Computed values

Pb2CaNSb (P4/mmm)
functional: PBEsol
cell volume per atom: 24 A^3/atom

hexagonal Ru2Ge (P6_3/mmc)
functional: PET-OMat-S (machine-learned potential)
cell volume per atom: 14 A^3/atom

tetragonal HgInGa4S8 (P-42m)
functional: r2SCAN
cell volume per atom: 23 A^3/atom

cubic GeTe (Fm-3m), at 8 GPa
functional: SCAN+rVV10
cell volume per atom: 23 A^3/atom
measured: GeTe (Fm-3m) at ambient pressure: volume = 26.81 Å³/atom (diffraction)